Simulation summary

According to G0W0 with spin-orbit coupling, monoclinic Sb₂AsS₂ [C2/m] has a theoretical energy band gap of 0.62 eV.

According to an optimally tuned hybrid with spin-orbit coupling, alpha-GeSe [Pnma] has a theoretical energy band gap of 1.37 eV. Measurements on it find a band gap of 1.08 eV (powder, optical reflectance).

At the HSE06 level, orthorhombic K₂MgBr₄ [Cmmm] shows a theoretical energy band gap of 5.15 eV.

According to HSE06, orthorhombic BaSrAuN [Cmcm] has a theoretical energy band gap of 0.13 eV.

At the HSE06 level, orthorhombic BaMgH₄ [Cmcm] shows a theoretical energy band gap of 3.28 eV.

At the HSE06 level, hexagonal LiSrP [P6₃/mmc] shows a theoretical energy band gap of 2.08 eV.

At the HSE06 level, monoclinic Na₂Sb₄O₇ [C2/c] shows a theoretical energy band gap of 4.04 eV.

According to evGW0, orthorhombic CH₄O₂N₂ [P2₁2₁2₁] has a theoretical energy band gap of 9.36 eV.

According to HSE06, trigonal Mg₃Se₂S [P-3m1] has a theoretical energy band gap of 2.79 eV.

At the r2SCAN level, Na2B12H12 [P21/c] shows a theoretical energy band gap of 6.05 eV.

At the HSE06 level, wolframite-type InVO₄ shows a theoretical energy band gap of 3.04 eV.

According to G0W0 with spin-orbit coupling, monoclinic HgZn₂Te₃ [Cc] has a theoretical energy band gap of 1.28 eV.

At the r2SCAN level, rock-salt InP [Fm-3m] shows a theoretical energy band gap of 0.00 eV. Measurements on InP (sphalerite, F-43m) find a band gap of 1.35 eV (at Γ).

At the G0W0 with spin-orbit coupling level, Ba3Sb2O6 [P-1] shows a theoretical energy band gap of 4.69 eV.

According to HSE06, B2 CaO has a theoretical energy band gap of 4.48 eV. Experimentally, CaO (Fm-3m) has a band gap of 6.9 eV (direct, from optical data).

At the HSE06 level, rhombohedral Cd₃Ga₂S₆ [R3] shows a theoretical energy band gap of 2.68 eV.